Hf3Ti3CoSeS in P-6, #174, (0001) in-plane biaxial strain of -1.6% / r²SCAN+SOC / average DOS within approximately ±0.2 eV of the Fermi level 0.597 states/eV per atom / average of the two in-plane principal stresses (tension taken as positive) -4.166 GPa
Cu2Ni3Sn2 in C2/m, #12, at p = 9 GPa / DFT (PBEsol) / average DOS within approximately ±0.2 eV of the Fermi level 0.576 states/eV per atom
Li2NbO3 in Immm / BLYP / average DOS within approximately ±0.2 eV of the Fermi level 0.234 states/eV per atom
PtMo2Se4Te2 in P-6m2, #187 / r²SCAN+D3(BJ) / average DOS within approximately ±0.2 eV of the Fermi level 0.240 states/eV per atom
TiVNiSi3 in Amm2, #38 / DFT-LDA / average DOS within approximately ±0.2 eV of the Fermi level 0.635 states/eV per atom
bcc Fe in Im-3m, +2% biaxial strain in the (110) plane / OFR2 / average DOS within approximately ±0.2 eV of the Fermi level 0.900 states/eV per atom / avg. Fermi velocity vF 4.044 10⁵ m/s / spin polarization ratio near the Fermi energy 44.49 % / maximum local spin moment 2.218 Bohr magnetons / average of the two in-plane principal stresses (tension taken as positive) 6.180 GPa; vs experiment: unstrained Fe (bcc, Im-3m): ordered moment 2.2 μB (for Fe, 0 K, neutron diffraction)
full-Heusler Co2FeAl / WC / average DOS within approximately ±0.2 eV of the Fermi level 0.275 states/eV per atom / avg. Fermi velocity vF 6.103 10⁵ m/s / spin polarization ratio near the Fermi energy 57.60 % / maximum local spin moment 2.718 Bohr magnetons; vs experiment: CoFe0.5Al0.5 (Pm-3m): ordered moment 2.68 μB (film, 10 nm, for Fe, 300 K, XMCD sum rules)
Pt2TaS6 in C2/m, #12 / r2SCAN meta-GGA / average DOS within approximately ±0.2 eV of the Fermi level 0.549 states/eV per atom
Ni2AuAgPb4 in P2/m, #10, keeping the Ni2AuAgSn4 lattice / r2SCAN meta-GGA / average DOS within approximately ±0.2 eV of the Fermi level 0.443 states/eV per atom
Ta4AlPb in I422, #97 / r²SCAN+SOC / average DOS within approximately ±0.2 eV of the Fermi level 0.678 states/eV per atom
C49 TiSi2 in Cmcm, #63 / rVV10 / average DOS within approximately ±0.2 eV of the Fermi level 0.266 states/eV per atom
D019 V3Sn in P63/mmc, -1.5% biaxial strain in the (0001) plane, other dimensions held / r2SCAN meta-GGA / average DOS within approximately ±0.2 eV of the Fermi level 1.178 states/eV per atom / strain energy per atom 8.156 meV/atom / average of the two in-plane principal stresses (tension taken as positive) -5.618 GPa
La2Ni3MnSn4 in P-4m2, #115 / AM05 (remark: not the ground state) / average DOS within approximately ±0.2 eV of the Fermi level 0.682 states/eV per atom / spin polarization ratio near the Fermi energy -4.91 % / maximum local spin moment 3.476 Bohr magnetons
B19 MoIr / HSE06 hybrid DFT / average DOS within approximately ±0.2 eV of the Fermi level 0.529 states/eV per atom / avg. Fermi velocity vF 6.662 10⁵ m/s
SrPbCu2As2 in P-3m1, #164 / SCAN / average DOS within approximately ±0.2 eV of the Fermi level 0.200 states/eV per atom
Sr2FeTaO6 in P4/mmm, #123 / r²SCAN+SOC / average DOS within approximately ±0.2 eV of the Fermi level 0.144 states/eV per atom / max. abs. orbital moment on a single atom 0.032 Bohr magnetons
V3SnC in Cmcm / r2SCAN meta-GGA / average DOS within approximately ±0.2 eV of the Fermi level 0.724 states/eV per atom
SnSi4C3Ge2 in Imm2, #44, (100) in-plane biaxial strain of -1% / GFN1-xTB (tight binding) / average DOS within approximately ±0.2 eV of the Fermi level 0.155 states/eV per atom / strain energy per atom 1.460 meV/atom / average of the two in-plane principal stresses (tension taken as positive) -1.489 GPa
AgCu2LaBi2 in P-3m1, #164 / vdW-DF-C09 / average DOS within approximately ±0.2 eV of the Fermi level 0.112 states/eV per atom
Zr3TiC2In2 in P3m1, #156 / r2SCAN meta-GGA / average DOS within approximately ±0.2 eV of the Fermi level 0.271 states/eV per atom / Hill shear modulus 92.13 GPa / Young's modulus (Voigt–Reuss–Hill average) 222.7 GPa / stiffness matrix element C11 269.6 GPa / stiffness matrix element C12 63.76 GPa / stiffness matrix element C13 60.83 GPa
RhCo2Ru2Al5 in P4/mmm, #123 / optB88-vdW (remark: doubtful) / average DOS within approximately ±0.2 eV of the Fermi level 0.493 states/eV per atom
WMn2Ni in P4/mmm, #123 / r²SCAN-L / average DOS within approximately ±0.2 eV of the Fermi level 0.796 states/eV per atom / avg. Fermi velocity vF 3.135 10⁵ m/s / spin polarization ratio near the Fermi energy -22.79 % / maximum local spin moment 1.360 Bohr magnetons
UCuGa in P6_3/mmc, #194 / PBEsol+SOC / average DOS within approximately ±0.2 eV of the Fermi level 1.460 states/eV per atom / maximum local spin moment 2.056 Bohr magnetons / max. abs. orbital moment on a single atom 0.867 Bohr magnetons
In3Ba2SrAsSb2 in Amm2, #38 / PBEsol+D3(BJ) / average DOS within approximately ±0.2 eV of the Fermi level 0.451 states/eV per atom